Calculated properties

| formula | symmetry | system | theory | remark | result | experiment |
|---|---|---|---|---|---|---|
| Heusler Ni2MnSn | Fm-3m | (110) surface, 6.3 Å film | GGA-PBE | - | magnetization M 1.1 μB per atom | - |
| Ta2TiC3 | Immm, #71 | - | GGA-PBEsol | - | formation energy from the elements -0.8 eV atom⁻¹ | - |
| beta-germanium nitride | - | B substituting for Ge, 1 of 12 replaced | GGA-PBEsol | doubtful: it includes the strain energy of another functional's geometry | substitution energy E_sub 0.5 eV | - |
| rhodium germanide | Pnma, #62 | - | GGA-PBE | - | formation energy from the elements -0.5 eV atom⁻¹ | formation enthalpy = -113.8 kJ/mol (direct synthesis calorimetry) |
| PdNi | C2/m | Ag substituting for Ni, 12.5% Ag | GGA-PBE | - | density of states N(E) averaged over approximately E_F ± 0.4 eV 1.365 states/eV per atom; spin polarization near E_F -62.60 %; total magnetic moment per cell 7.27 Bohr magnetons; maximum atom-resolved spin moment 0.817 Bohr magnetons | - |
| Ba2LaTaO6 | R-3, #148 | neutral Li interstitial, 30-atom supercell | GGA-PBEsol | - | maximum atomic displacement in the host lattice 0.552 angstrom | - |
| HfZrGe2O8 | I-4, #82 | Ga substituting for Ge (site 2 of 2), 1 of 4 replaced | GGA-PBE | - | substitution energy E_sub 1.5 eV | - |
| gray antimony (Sb) | - | (0001) face, 18.4 Å thick film | r²SCAN | - | work function φ 4.3 eV | Sb (R-3m): work function = 4.56 eV (approximate, photoelectric threshold) |
| Sn3GeO8 | R-3, #148 | neutral O-site vacancy (next to 1 Ge and 2 Sn), 24-atom supercell | HSE06@PBE | - | calculated largest E_g near the Fermi energy 1.949 eV; calculated E_gap (HOMO-LUMO) 1.949 eV | - |
| wurtzite ZnTe | P63mc | (10-10) surface, 11.1 Å film | GGA-PBE | - | electron affinity χ 3.1 eV | ZnTe (F-43m): electron affinity = 3.5 eV (300 K) |
| SnPtTeSSe2 | - | isolated sheet | GGA-PBEsol | doubtful | E_vac − E_VBM 5.4 eV | - |
| GaAlP2 | Cm | Ni substituting for Al (site 1 of 2), under +0.8% of biaxial strain in the (001) plane ({311} on the underlying cubic axes), 12.5% Ni | GGA-PBE | doubtful: the moment doesn't fit the electron count, so bands are partly filled on this k-mesh | total magnetic moment per cell 2.006 Bohr magnetons; maximum atom-resolved spin moment 0.852 Bohr magnetons | - |
| Ta2NbC3(001) surface | I4/mmm, #139 | 20.2 Å thick film | GGA-PBE | - | average nearest-neighbor distance 2.196 angstrom; separation of the film's two opposite outermost atomic planes 18.07 angstrom; shortest interatomic distance 2.083 angstrom | - |
| rock-salt niobium carbide | - | - | rev-vdW-DF2 | - | density of states N(E) averaged over approximately E_F ± 0.4 eV 0.370 states/eV per atom | - |
| InGa5P2As4 | P3m1 | Zn substituting for Ga (site 5 of 5), 1 in 15 | PBE+D3 | doubtful: it includes the strain energy of another functional's geometry | substitution energy E_sub 0.7 eV | - |
| CuSnO2 | P4mm, #99 | - | GGA-PBEsol | doubtful | density of states N(E) averaged over approximately E_F ± 0.2 eV 0.448 states/eV per atom | - |
| R8 tin(11-20) surface | - | hydrogen-terminated film, 12.7 Å thick | GGA-PBEsol | - | E_vac − E_VBM 4.3 eV | - |
| Cd6Te5S | P31m, #157 | - | GGA-PBEsol | - | polycrystalline longitudinal sound velocity 3.309 km/s; S-wave velocity of the polycrystalline material 1.565 km/s; θ_D from elastic constants 164.3 K | - |
| NbWS4 | P-6m2 | neutral O interstitial, 24-atom cell | GGA-PBE | - | density of states N(E) averaged over approximately E_F ± 0.4 eV 0.293 states/eV per atom | - |
| WMoS3Se | Pm | sheet, 2 layers | PBE+D3(BJ) | - | average nearest-neighbor distance 2.424 angstrom; thickness t measured between outermost atomic centres 9.472 angstrom; avg. interlayer spacing 6.172 angstrom | - |
| CdZnSSe | R3m | (11-20) surface, 4.1 Å film | PBE0@PBE | - | calculated min. direct gap 3.941 eV | Cd0.5Zn0.5S0.5Se0.5 (wurtzite, P63mc): band gap = 2.45 eV (film, 300 K, optical transmission) |
| ZrSnSTe2Se | - | isolated sheet | SevenNet-l3i5 (machine-learned potential) | - | formation energy from the elements -0.7 eV atom⁻¹ | - |
| ScGaN2 | Pmn21 | (100) surface, 5.0 Å film | GGA-PBEsol | - | surface energy 1.6 J/m^2 | - |
| CoNiAl2 | Pmm2 | - | GGA-PBE | - | cell volume per atom 12 Å³/atom | - |
| SnGe2Se2Te(11-20) surface | P3m1, #156 | 4.2 Å thick film | GGA-PBE | - | electron affinity χ 3.9 eV | - |
| Mg2ScGa3O8 | Cm, #8 | - | GGA-PBE | - | a-axis lattice constant 17.05 angstrom; length of lattice vector b 3.285 angstrom; c-axis length 5.700 angstrom | - |
| KMgBi | P4/nmm | (100) surface, 9.7 Å film | GGA-PBEsol | - | surface energy 0.4 J/m^2 | - |
| α-titanium | - | substitutional Zr, 1 of 36 replaced | r²SCAN | - | density of states N(E) averaged over approximately E_F ± 0.4 eV 1.076 states/eV per atom | - |
| rhombohedral lanthanum gallate(11-20) surface | R-3c, #167 | 8.3 Å thick film | PBEsol+D3 | doubtful: it includes the strain energy of another functional's geometry | surface energy 1.5 J/m^2 | - |
| Sb2Ge3O9 | P63/m | sheet, 2 layers | r2SCAN+rVV10 | - | electron affinity χ 2.0 eV | - |
| InGaO3 | Cm, #8 | - | GGA-PBEsol | - | a-axis lattice constant 12.52 angstrom; length of lattice vector b 3.230 angstrom; c-axis length 6.026 angstrom; calculated density 6.417 g/cm³; average nearest-neighbor distance 1.944 angstrom; β angle of the conventional unit cell 98.97 degrees | - |
| Ge4Si(100) surface | C2/m, #12 | hydrogen-terminated film, 17.2 Å thick | GGA-PBEsol | - | E_vac − E_VBM 4.4 eV | - |